Simulation summary

PBEsol run on ordered Mg0.8Zn0.2O (space group C2/m, #12), (100) slab, 17.2 Å thick film finished: ionization energy = 4.32 eV
PBEsol run on MgInPO5 (space group P2_1/c, #14) finished: highest zone-centre vibration of the computed cell = 1084 cm⁻¹
PBEsol run on ordered In0.5Al0.5Sb (space group P-4m2, #115) finished: shear modulus (Hill average) = 24.45 GPa, Young's modulus (Hill average) = 62.76 GPa, elastic constant C11 = 86.17 GPa, elastic constant C12 = 22.60 GPa, elastic constant C13 = 37.10 GPa, elastic constant C33 = 69.34 GPa
LDA run on CoNiSi2 (space group Pmn2_1, #31), (010) slab, 10.3 Å thick film finished: density of states within about 0.2 eV of the Fermi level = 0.685 states/eV per atom
PBEsol run on Mg3Zn2O5 (space group C2/m), (100) surface, 17.3 Å film finished: mean distance to the nearest neighbour = 2.035 Å, distance between the film's outermost nuclei = 16.17 Å, shortest distance between two atoms = 1.895 Å
PET-MAD-S 1.6 (machine-learned potential) run on SnSi5 (space group I-4m2, #119), (100) slab, slab thickness 7.9 Å, H-passivated finished: surface energy relative to the bulk and H2 molecules = 0.252 J/m²
PBE run on TaSnS2 (space group P6_3/mmc, #194), neutral S vacancy, 32 atoms per supercell (remark: doubtful) finished: density of states within about 0.4 eV of the Fermi level = 0.351 states/eV per atom
r2SCAN run on Ti4Al2CN (space group P-3m1, #164), (11-20) slab, 7.6 Å thick film finished: calculated band gap = 0.00 eV
MACE-MPA-0 (machine-learned potential) run on HgZnSSe (space group R3m, #160) finished: energy of formation = -0.45 eV/atom
PBEsol run on CsPbBr3 (caesium lead bromide) (space group I4/mcm, #140), (100) slab, 12.2 Å thick film finished: surface energy = 0.14 J/m2
PBEsol run on Na3I2Br (space group P-6m2, #187), (11-20) slab, 4.3 Å thick film finished: ionization energy = 6.56 eV
PBE run on IrMn (space group P4/mmm, #123), (110) slab, 3.7 Å thick film finished: net moment = 1.71 μB/atom
PBE+D3 run on spinel Zn2SnO4 (space group Fd-3m), neutral Sn vacancy, 28-atom cell finished: net spin moment of the cell = 4 μB, largest spin moment on one atom = 0.732 μB
LDA run on LiCaP (space group P-62m, #189), (10-10) slab, 12.0 Å thick film finished: electron affinity = 2.17 eV
r2SCAN run on ordered Sn0.5Si0.5O2 (space group P2_12_12, #18), (010) slab, 4.9 Å thick film finished: ionization energy = 8.43 eV
HSE06 run on ordered GaTe0.5Se0.5 (space group P-3m1, #164), atomically thin sheet, thickness of 2 layers finished: calculated band gap = 1.84 eV; vs experiment: GaTe0.5Se0.5 (alloy, monoclinic, C2/m): band gap 1.8 eV (nanostructure, photoluminescence)
optB88-vdW run on ordered PtS0.5Se1.5 (space group Pm, #6), atomically thin sheet, thickness of 2 layers finished: cleavage energy = 0.44 J/m2
r2SCAN run on ordered WSe1.5S0.5 (space group Cm, #8), atomically thin sheet, 1L finished: mean electron mass = 0.35 m_e
optB86b-vdW run on NiFe (space group C2, #5), Co substitutional on Fe (site 2 of 3), with 16.7% cobalt finished: density of states within about 0.4 eV of the Fermi level = 1.049 states/eV per atom, spin polarisation near the Fermi level = -44.60 %, net spin moment of the cell = 18.05 μB, largest spin moment on one atom = 2.580 μB
PBEsol run on Ag2CuSn (space group Pmn21), Ga substituting for Sn, 1 in 8 finished: density of states within about 0.4 eV of the Fermi level = 0.268 states/eV per atom
PBEsol run on Li2Si (space group R-3m, #166), neutral Li vacancy (13-fold site), silicon-rich, 24 atoms/cell finished: defect formation energy = 0.91 eV
r2SCAN run on Pd (palladium), (110) slab, 5.5 Å thick film finished: density of states within about 0.2 eV of the Fermi level = 2.072 states/eV per atom
PBE run on Si4GeC3 (space group P-43m, #215) finished: volume = 13.0 Å³/atom
PBE+D3(BJ) run on YInCl2 (space group R3m, #160) finished: energy of formation = -1.19 eV/atom
rev-vdW-DF2 run on CuCo2S4 (copper cobalt sulfide) (space group I4_1/amd, #141) finished: density of states within about 0.4 eV of the Fermi level = 0.456 states/eV per atom
PBE run on cubic cesium hexaiodozirconate, (111) slab, 6.7 Å thick film (remark: doubtful: it includes the strain energy of another functional's geometry) finished: surface energy = 0.03 J/m2
PBEsol run on Th3Si2 (space group P4/mbm), (101) surface, 3.6 Å film finished: calculated band gap = 0.00 eV
r2SCAN run on RuCu2Al6 (space group P-3m1, #164), neutral Cu vacancy, 36 atoms per supercell finished: mean outward shift of the defect site's first shell of neighbours = -0.051 Å, largest shift of a host atom = 0.692 Å
r2SCAN run on CsGaS2-mC16 (space group C2/c, #15) finished: bulk modulus = 16 GPa
rSCAN run on C (carbon) (space group Fmmm, #69), atomically thin sheet, 1L finished: calculated band gap = 0.00 eV; vs experiment: C (graphene): band gap 0.5 eV (monolayer, film, epitaxial layer periodically bonded to SiC substrate, grown at 1360 C; not free-standing graphene, angle-resolved photoemission)
r2SCAN+D3(BJ) run on Sn3Se4S2, sheet finished: electron affinity = 5.17 eV
LDA run on 1T-PtSe2 (space group P-3m1), sheet, 5 layers (remark: doubtful) finished: density of states within about 0.2 eV of the Fermi level = 0.216 states/eV per atom